Calculations on SnWO5 (space group Cc) with MS2 yield a calculated lowest direct band-gap energy E_dir of 1.681 eV.
With HSEsol, we obtain for trigonal Al2ScIn3N6 (space group P31m) (-0.8% [11-20] uniaxial strain) a calculated lowest direct band-gap energy E_dir of 2.204 eV.
Calculations on rhombohedral ZnCd3SeTe3 (space group R3m) (under 0.5 GPa pressure) with HSE06 yield a calculated lowest direct band-gap energy E_dir of 1.254 eV.
With PBE0, we obtain for tetragonal yttrium oxytelluride (space group I4/mmm) a calculated lowest direct band-gap energy E_dir of 3.789 eV.
Calculations on monoclinic Si2GeO6 (space group C2) ((010)-plane biaxial strain: -1.6%) with HSE06@PBE yield a calculated lowest direct band-gap energy E_dir of 6.749 eV.
With GW (G0W0@PBE), we obtain for orthorhombic ordered Sn0.5Si0.5O2 (space group Cmmm) (+6.75% shear, axes [001] and [010]) a calculated lowest direct band-gap energy E_dir of 4.253 eV.
With HSE06, we obtain for Pb4SnTe5 (space group I4/mmm) a calculated lowest direct band-gap energy E_dir of 0.734 eV. Experimentally, Pb0.8Sn0.2Te (alloy, Fm-3m) has a band gap of 0.21 eV (300 K, p-type, near-surface region, from extrapolation of capacitance curve, electrolyte capacitance-voltage).
With HSE06, we obtain for Ga5InN6 (space group R3) a calculated lowest direct band-gap energy E_dir of 2.591 eV.
With HSE06@PBE, we obtain for calcite-type InBO3 (space group R-3c) a calculated lowest direct band-gap energy E_dir of 5.136 eV.
Calculations on rock-salt PbTe (space group Fm-3m) with GW (G0W0@PBEsol) yield a calculated lowest direct band-gap energy E_dir of 1.150 eV. When PbTe (Fm-3m) is measured, the smallest direct gap is 0.32 eV (rocksalt, 300 K).
Calculations on monoclinic ZnMgSi2O6 (space group Cm) (using the MgZnGe2O6 cell parameters) with rSCAN yield a calculated lowest direct band-gap energy E_dir of 2.283 eV.
With PBEsol, we obtain for CdHgS2 (space group Pmn21) a calculated lowest direct band-gap energy E_dir of 0.210 eV.
Calculations on orthorhombic MgSiN2 (space group Pna21) (+1% biaxial strain in the (010) plane) with HSE06@PBE yield a calculated lowest direct band-gap energy E_dir of 5.805 eV. Measurements on MgSiN2 (Pna21) find a smallest direct gap of 6.35 eV (film, optical transmittance).
With HSE03, we obtain for tetragonal Ti2PbBaO6 (space group P4/mmm) (using the BaPbSn2O6 cell parameters) a calculated lowest direct band-gap energy E_dir of 2.834 eV.
With HSE06@PBE, we obtain for monoclinic Al3GaIn2As6 (space group Cm) ((010)-plane biaxial strain: +2%) a calculated lowest direct band-gap energy E_dir of 0.795 eV.
Calculations on In3GaTe2Se2 (space group F222) with r²SCAN yield a calculated lowest direct band-gap energy E_dir of 0.277 eV.